Computed values

## monoclinic Sr₂TiO₄ (P2₁/c)
r2SCAN meta-GGA results
volume: 15.5 Å³/atom
experimental value: Sr2TiO4 (I4/mmm): volume = 13.58 Å³/atom (diffraction)